Crystal & Space group & Case & Theory & V/N [A^3/atom] & experiment \\
\hline
Mg3BN3 & P63/mmc & at 4 GPa & hybrid DFT (HSE06) & 11.9 & Mg3BN3 (P63/mmc) at ambient pressure: volume 12.46 Å³/atom (diffraction) \\
cubic Li$_6$PO$_5$F & F$\bar{4}$3m & - & DFT-PBEsol & 10.3 & - \\